amorphous SiO2 with 4.1 OH/nm², reaction O-[C2H6ClSi]* + MoO2Cl2 → O-MoOCl2(O[C2H6ClSi])* at a full inhibitor layer of dichlorodimethylsilane (bound by SiMe2Cl2 + H* → SiC2H6Cl* + HCl; 2.8 per nm²), 1.45 nm² of surface per supercell
functional: optB88-vdW//r²SCAN+rVV10
remark: not checked against measurements; one patch of a glass that a learned potential made; the slab has a lower form
ΔETS (vs. separated reactants): 1.06 eV
Ea from the adsorbed state: 1.61 eV
ΔE, separated reactants → adsorbed products: -0.42 eV

a 4-layer stack of WS2 in AbA BcB CbC BaB stacking, sites lettered from the bottom, anions in capitals
functional: rev-vdW-DF2 with spin-orbit coupling
remark: not checked against measurements
layer 1 contribution to the CBM (layers counted from the bottom): 41 %
layer 2 contribution to the CBM (layers counted from the bottom): 45 %
layer 3 contribution to the CBM (layers counted from the bottom): 12 %
layer 4 contribution to the CBM (layers counted from the bottom): 2 %

an isolated pair of neutral Te and Re atoms, lowest electronic state found, head-on collision, by centre-of-mass energy
functional: scalar-relativistic LDA
remark: not checked against measurements
distance of closest approach at 1000 eV: 0.750 Å
distance of closest approach at 3000 eV: 0.553 Å

gas-phase reaction Zn(OtBu)2 + H2O → Zn(OH)(OtBu) + tBuOH
functional: PBE0-D3(BJ)
remark: not checked against measurements
ΔH_rxn at 298 K: 1.3 kJ mol⁻¹
ΔS(298 K, 1 bar) for the reaction: 38 J/(mol K)

β-trisilicon tetranitride, N self-interstitial (N_{i}), q = +2, S = 1/2, approximate Cs symmetry
functional: PBEsol on HSE06 geometries
summed spin population Σρ(N): 0.91 electrons
summed spin population Σρ(Si): 0.09 electrons

CH2CH(CH2)O on the (321) surface of molybdenum
functional: rev-vdW-DF2
Bader charge on the adsorbate (net): -1.43 e
work function shift on adsorption at 1 adsorbate per 1.11 nm²: -0.28 eV
harmonic ν_max of the adsorbate: 2977 cm-1

magnesium monoxide, B–H defect pair (B_{Mg}–H_{i}), charge 0, atom: O with 1 B at 1.56 Å and 5 Mg at 2.07 to 2.32 Å, 1.6 Å from the defect
functional: r²SCAN ΔSCF
remark: such values missed their lab check
O 1s core-level binding energy shift from the defect-free crystal: 1.01 eV
initial-state contribution to the O 1s core-level shift relative to the perfect crystal: 1.03 eV
final-state contribution to the O 1s core-level shift relative to the perfect crystal: -0.02 eV

amorphous InGaO_x (In/Ga = 1/5), Ga atom (bonded to 4 O; 3.11 Å from the defect) at an O vacancy holding one H (charge +1; as H on metal; the missing O was bonded to 3 Ga; nearest metals Ga at 1.9 Å, Ga at 2.1 Å, Ga at 2.3 Å, In at 3.0 Å and Ga at 3.4 Å)
functional: DFT (r2SCAN)
remark: not checked against measurements; a learned potential made the glass; without the cell's charged background, about 0.2 eV higher per unit of positive charge; with the core hole its sign may differ
ΔEB(Ga 1s, initial state) with respect to the pristine-film Ga average: 0.20 eV
Ga 1s BE shift (initial state only, same atom, defective minus pristine): 0.07 eV

gaseous GaH3(NCMe), name: (acetonitrile)trihydridogallium
functional: ωB97X-D3(BJ)
Ga–H interatomic distance (central atom to ligand): 1.575 Å
Ga–N interatomic distance: 2.173 Å
H-Ga-H bond angle: 118 °
H-Ga-N bond angle (min.): 97 °
largest H–Ga–N bond angle: 98 °

gaseous MoO(OMe)2, name: dimethoxooxomolybdenum
functional: ωB97M-V//ωB97X-D3(BJ)
Mo 4d AO contribution to the excess-electron MO (optimized anion): 64 %
Mo 5s AO contribution to the excess-electron MO (optimized anion): 30 %
O 2p AO contribution to the excess-electron MO (optimized anion): 4 %
r_rms of the extra electron's orbital in the relaxed anion: 1.7 Å

W [Im-3m], In on W's site at the top of the slip by 1/2[1-11] on (110)
functional: PBEsol on r²SCAN geometries
remark: not checked against measurements
E_seg at the site nearest the fault plane, negative for binding: -0.841 eV

NiAs-type NbS [P63/mmc], r2SCAN structure
functional: PBEsol + Boltzmann transport with a constant mean free path
remark: not checked against measurements; the lattice has imaginary phonons at 295 K in one or more functionals
three-axis average of the transverse orbital MR at a field-mean free path product of 100 T nm: 1.3 %
three-axis average of the transverse orbital MR at a field-mean free path product of 1000 T nm: 31 %
orbital LMR at B × MFP = 100 T nm (mean of three axes): 0.52 %
orbital LMR at B × MFP = 1000 T nm (mean of three axes): 13 %

a regular Hf-O bond near the interface of amorphous HfO2 on amorphous In2O3, 2.0 Å into the amorphous HfO2 from interface 1, total charge 0, reaction: Hf-O + H2 → Hf-H + H-O
functional: HISS + transition-state theory with a kT/h prefactor
remark: one path at one site in one model; may include a change elsewhere in the stack; not checked against measurements
decadic logarithm of the forward rate constant in 1/s, corrected for zero-point energy, at 125 °C: 1.7
decadic logarithm of the forward rate constant in 1/s, corrected for zero-point energy, at 400 °C: 6.5
common logarithm of the zero-point-corrected back-reaction rate in s⁻¹ at 125 °C: 6.5
common logarithm of the zero-point-corrected back-reaction rate in s⁻¹ at 400 °C: 9.4

gadolinium orthoaluminate perovskite [#62]
functional: DD-PBE0 on r²SCAN+rVV10 geometries
remark: 4f levels left out
theoretical band-gap energy: 7.46 eV
experimental value: optical gap 7.08 eV (host exciton energy)

the gas-phase dissociation SiH2(thf) → SiH2 + THF, thf: tetrahydrofuran
functional: ωB97M-V//ωB97X-D3(BJ)
remark: not checked against measurements
0 K bond dissociation energy: 0.94 eV

dissociation of adsorbed Ta(CH3)Cl to adsorbed TaCl and CH3 on N-terminated ε-TaN(10-11)
functional: harmonic transition-state theory on rev-vdW-DF2
remark: this method missed its lab check on barriers
lg(k_fwd/s⁻¹) at 200 °C: 6.8
lg(k_fwd/s⁻¹) at 300 °C: 7.9
lg(k_fwd/s⁻¹) at 400 °C: 8.7
log10 of the site-normalized backward rate constant in s⁻¹ at unit coverages, 300 °C: 7.7

isolated neutral Zn–Sb atom pair, lowest-energy spin-unrestricted solution found
functional: scalar-relativistic r²SCAN
N↑ − N↓ at 1.4 Å separation: 1
N↑ − N↓ at 1.5 Å separation: 1
N↑ − N↓ at 1.6 Å separation: 1
N↑ − N↓ at 1.8 Å separation: 1
N↑ − N↓ at 2 Å separation: 1
N↑ − N↓ at 2.2 Å separation: 1

amorphous Al2O3 with 7.2 OH/nm², full inhibitor layer of hexanethiol (bound by HexSH + OH* → C6H13S* + H2O), lateral cell area 1.11 nm², 4.5 molecules per square nanometre
functional: r²SCAN+rVV10
remark: one patch of a glass that a learned potential made; the slab has a lower form
diameter of the largest gap after removing the most weakly bound molecule: 1.6 Å
A_vdW/A_surface, with A_vdW the area covered by the molecules' van der Waals spheres: 1
largest opening diameter: 0.3 Å
mean height of the topmost atoms of the molecules above the surface: 7.0 Å

clean Si(001)-2×1, strained by +1.5% in its plane, reaction GeH4(g) → GeH3* + H* (dissociative adsorption) at the two atoms of one dimer (bare Si and bare Si), 2.44 nm² cell
functional: HSE06-D3(BJ)//r²SCAN+rVV10
remark: r2SCAN+rVV10 missed its lab check on barriers
activation barrier from the adsorbed state: 0.36 eV
relative energy of the transition state (zero = separated reactants): -0.24 eV
reverse barrier height Eb,rev: 2.20 eV
overall reaction barrier, maximum energy rise from any state to a subsequent state: 0.36 eV

[TaF5(H2O)2] species in an aqueous medium, capped octahedral, singlet
functional: B3LYP-D4/C-PCM with no outer waters
minimum Ta–F bond length: 1.920 Å
longest Ta–F bond distance: 1.946 Å
length of the shortest Ta–OH₂ bond: 2.252 Å
greatest tantalum–oxygen bond length to an aqua ligand: 2.257 Å

amorphous Al2O3 on amorphous InGaZnO4, O atom (bonded to 3 Al at 1.83 to 1.89 Å; 2.7 Å from the defect's centre; 1.3 Å into the amorphous Al2O3 from the interface) at Sn on Ga's site with added H (charge +2; 0.5 Å into the amorphous InGaZnO4 from the interface) in a stack
functional: HSE06 ΔSCF
remark: atoms' shifts narrowly missed their lab check; one small model of the interface; includes a wider rearrangement of the stack; atoms move off their sites
ΔEB(O 1s) relative to the same atom in the defect-free system: -0.67 eV

elemental tantalum [#229], freestanding 0.48-nm-thick (111)-oriented thin film, 5 ML thick
functional: PBEsol on rescaled r²SCAN geometries
remark: this method missed its lab check on elements' work functions
work function: 3.79 eV

RuSi [Pm-3m], Cl migration by the interstitial mechanism
functional: PBEsol + harmonic transition-state theory on rescaled r²SCAN geometries and vibrations
remark: not checked against measurements; the small cell strains the interstitial, raising its energy; the small cell strains the saddle, raising its energy; most of the impurity would be trapped at vacancies, so a measured diffusivity would be lower
log10 diffusivity (m²/s, T = 100 °C): -14.2
log10 diffusivity (m²/s, T = 400 °C): -10.8
log10 diffusivity (m²/s, T = 800 °C): -9.3
apparent activation energy of the diffusion coefficient at 400 °C: 0.56 eV
common logarithm of the diffusion frequency factor D₀ in m²/s at 400 °C: -6.6

amorphous In-Zn oxide (In:Zn = 2:1), In atom (neighbours O at 2.07, 2.07, 2.11, 2.16 and 2.36 Å; nearest metal Zn at 3.11 Å; 2.34 Å from the defect) at an O vacancy (charge +2; the missing O was bonded to 4 In; nearest metals In at 2.0 Å, In at 2.1 Å, In at 2.3 Å, In at 2.6 Å and In at 3.4 Å)
functional: LAK on r²SCAN geometries
remark: such values missed their lab check, which had only other elements; a learned potential made the glass
nuclear quadrupole interaction constant C_Q(¹¹⁵In): -195 MHz
EFG tensor asymmetry: 0.54